DFT results

Q: What does LAK give for alpha-quartz GeO2 (space group P3221) (+1% biaxial strain in the (0001) plane)?
A: The theoretical smallest direct gap is 4.001 eV.
In the lab, unstrained GeO2 (hexagonal, quartz type, P3121) shows a band gap of 6.6 eV.

Task: estimate the SCAN result for HfO2 (space group Pca21) (+1% biaxial strain in the (001) plane).
Answer: theoretical smallest direct gap 5.160 eV
In the lab, unstrained HfO2 (monoclinic, P21/c) shows a smallest direct gap of 5.61 eV (powder, 300 K, diffuse reflectance).